- B1 MgTe, at 0.5 GPa: QSGW computed smallest direct gap 3.716 eV [experiment: MgTe (F-43m) at ambient pressure: band gap 3.6 eV]
- SrZrN$_{2}$ (P4/nmm): GW (G0W0@PBE) computed smallest direct gap 2.207 eV
- NaGaS$_{2}$ (P$\bar{3}$m1), on the lattice of NaInS2: SCAN computed smallest direct gap 1.985 eV
- ZnO (P6$_{3}$mc), +1% biaxial strain in the (11-20) plane, other dimensions held: GW (G0W0@r²SCAN) computed smallest direct gap 2.151 eV [experiment: unstrained ZnO (wurtzite, P63mc): band gap 3.2 eV]
- Sr$_{2}$HfS$_{4}$ (I4/mmm): DFT (r2SCAN) computed smallest direct gap 1.238 eV
- ordered Y$_{2}$In$_{0.5}$Ga$_{0.5}$N$_{3}$ (P2/m), on the lattice of Sc4InGaN6: hybrid DFT (HSE06) computed smallest direct gap 1.967 eV
- chalcopyrite CdSnP2 (I-42d), +6.75% shear strain between [001] and [100]: DFT-PBEsol (remark: doubtful: the gap is so narrow that the bands may be crossed or inverted) computed smallest direct gap 0.102 eV [experiment: unstrained CdSnP2 (chalcopyrite, I-42d): band gap 1.17 eV]
- ordered Ga$_{0.25}$In$_{0.75}$N (R$\bar{3}$m): hybrid DFT (HSE06) computed smallest direct gap 1.400 eV
- BeZn$_{4}$SeTe$_{4}$ (Imm2), +0.5% biaxial strain in the (100) plane: TASK computed smallest direct gap 2.703 eV
- Sr$_{2}$CdSe$_{3}$ (Immm): hybrid DFT (HSE06) computed smallest direct gap 2.288 eV
- Ba2ZrS2Se2 (I4/mmm): WC computed smallest direct gap 0.411 eV
- orthorhombic BeSiN2 (Pna21): DD-RSH-CAM computed smallest direct gap 7.800 eV
- ZrSi$_{2}$C$_{3}$ (Imm2), -2.4% biaxial strain in the (100) plane: hybrid DFT (HSE06) computed smallest direct gap 0.943 eV, energy relative to the unstrained cell 21.66 meV/atom, mean in-plane stress, positive in tension -12.21 GPa
- MgAs$_{2}$ (I4$_{1}$22), at 2 GPa: DD-RSH-CAM computed smallest direct gap 1.458 eV
- ordered CsLi$_{2}$P$_{0.5}$Sb$_{0.5}$ (Pmm2): WC computed smallest direct gap 0.617 eV
- 1T-HfS2 (P-3m1), +1.5% shear strain between [1-100] and [11-20]: HSE06+D3(BJ) computed smallest direct gap 2.792 eV
- fluorite CeO$_{2}$, +2.4% uniaxial strain along [110]: DFT (r2SCAN) computed smallest direct gap 2.206 eV [experiment: unstrained CeO2 (cubic fluorite, Fm-3m): smallest direct gap 3.27 eV (powder, UV-vis absorption)]
- Ba2CuAgCd2S5 (Cm), +1.5% biaxial strain in the (001) plane: hybrid DFT (HSE06) computed smallest direct gap 1.960 eV, energy relative to the unstrained cell 2.891 meV/atom, mean in-plane stress, positive in tension 1.261 GPa
- Mg3ZnO4 (Cmmm), +1% biaxial strain in the (001) plane: hybrid DFT (HSE06) computed smallest direct gap 5.221 eV
- SrAl$_{2}$C$_{2}$ (P$\bar{3}$m1): hybrid DFT (HSE06) computed smallest direct gap 2.154 eV
- KNa$_{2}$Au$_{3}$P$_{2}$ (R$\bar{3}$m), +1.5% shear strain between [1-100] and [0001]: hybrid DFT (HSE06) computed smallest direct gap 1.205 eV, energy relative to the unstrained cell 0.238 meV/atom, shear stress 0.216 GPa
- ordered Sc$_{0.5}$In$_{0.25}$Ga$_{0.25}$N (Amm2), -3.6% uniaxial strain along [100], other dimensions held: PBE0 computed smallest direct gap 3.783 eV
- InGa2AlAs4 (Pmm2), -1.6% biaxial strain in the (001) plane: hybrid DFT (HSE06) computed smallest direct gap 1.324 eV, energy relative to the unstrained cell 4.425 meV/atom, mean in-plane stress, positive in tension -1.862 GPa
- YLiSTe (R$\bar{3}$m): hybrid DFT (HSE06) computed smallest direct gap 3.204 eV
- Sr$_{2}$RuH$_{6}$ (Fm$\bar{3}$m), +3% biaxial strain in the (001) plane: DD-r²SCANH computed smallest direct gap 4.634 eV
- MgGeP2O8 (C2/m), -1% uniaxial strain along [001]: DFT (LDA) computed smallest direct gap 3.595 eV
- SrCa2SSe2 (Immm), -3.6% biaxial strain in the (001) plane, other dimensions held: GW (G0W0@r²SCAN) computed smallest direct gap 4.113 eV
- Ba$_{2}$H$_{2}$O$_{2}$ClBr (P3m1): DFT (LDA) computed smallest direct gap 4.229 eV
- ZnSiN$_{2}$ (R3m), at 10 GPa: HSE06+D3(BJ) computed smallest direct gap 2.350 eV
- IrPTe (P2$_{1}$3): M11 computed smallest direct gap 6.764 eV
- ordered Mg$_{0.25}$Hg$_{0.5}$Zn$_{0.25}$S (R3m): HISS computed smallest direct gap 2.032 eV, hole mass (harmonic mean over directions) 0.390 m_e, shear modulus (Hill average) 22.17 GPa, Young's modulus (Hill average) 59.94 GPa, elastic constant C11 101.2 GPa, elastic constant C12 51.07 GPa
- LiSr$_{2}$AsO (P4/mmm): hybrid DFT (HSE06) computed smallest direct gap 0.543 eV